Sr2CrNbO6 in C2/m (spins alternating (110) planes) was studied in mTASK, where its magnetic moment equals 0.00 μB per atom.
NaCu2SbS4 in I-42m was studied in SCAN0, where its calculated smallest direct gap equals 2.168 eV.
Within r2SCAN+D3(BJ), C8H7BrO2 in P-1 is found to have a volume of 10.4 Å³ per atom. Measurements on it find a volume of 10.70 Å³/atom (173 K, diffraction).
Within r2SCAN meta-GGA, Ti2N2S in Cmc2_1 (+2% uniaxial deformation along [001], cell otherwise fixed) is found to have a static dielectric constant of 14.0.
Within GGA-PBEsol, Ag2CdCl4 in C2/m (at the lattice parameters of K2CdCl4) is found to have a calculated smallest direct gap of 1.927 eV.
Sr3Zn2Sn2 in Immm (+1.5% (001) biaxial strain) was studied in SevenNet-0 (machine-learned potential), where its volume equals 32.0 Å³ per atom.
K2HgSiTe4 in I-42m was studied in mBJ, where its hole mass (harmonic mean over directions) equals 0.923 m_e.
Within HSE06 hybrid DFT, AgCu2Al5 in Cm is found to have a formation energy of -0.07 eV per atom.
Within EAM (force field), TaNi3 in Pmmn (uniaxial [100] strain of -1%) is found to have an energy relative to the unstrained cell of 0.856 meV/atom and a uniaxial stress, positive in tension of -2.260 GPa.
Ta2Sn2S7Se in P3m1 was studied in HSE12s, where its density of states within about 0.4 eV of the Fermi level equals 0.262 states/eV per atom.
Hf3Fe4Sn in R-3m was studied in GGA-PBEsol, where its volume equals 14.6 Å³ per atom.
Within PET-OMat-S (machine-learned potential), Ca2MgRh2 in Immm (remark: without LO-TO splitting) is found to have a highest zone-center phonon of 296 cm⁻¹.